Simulation summary

FeCu (I4₁/amd, tetragonal) was studied in MACE-MPA-0 (machine-learned potential), where its bulk elastic modulus equals 150 GPa.
Within MACE-MPA-0 (machine-learned potential), LiScO2 (P-6m2) is found to have a bulk elastic modulus of 110 GPa.
As measured, RuAl (Pm-3m) has a bulk modulus of 208 GPa (polycrystal, experimental column of Table 8). Within RPBE, B2 ruthenium aluminide (Pm3̄m, cubic) is found to have a bulk elastic modulus of 196 GPa.
Within DFT (PBEsol), TiHfSi (P6₃/mmc, hexagonal) is found to have a bulk elastic modulus of 149 GPa.
Measurements on TiAl (γ, P4/mmm) find a bulk modulus of 111 GPa. Within DFT (PBEsol), γ-titanium aluminide is found to have a bulk elastic modulus of 121 GPa.
Experimentally, CdTe (6-coordinate, Fm-3m) has a bulk modulus of 68.7 GPa (high-pressure phase). Within PET-OMAD-S (machine-learned potential), rock-salt cadmium telluride (Fm3̄m, cubic) (at the lattice parameters of HgTe) is found to have a bulk elastic modulus of 48 GPa.
Within MACE-MPA-0 (machine-learned potential), Al₄P₃N (Amm2, orthorhombic) is found to have a bulk elastic modulus of 98 GPa.
Within PET-OMat-S (machine-learned potential), CaSrAl7Ge (P4mm) is found to have a bulk elastic modulus of 55 GPa.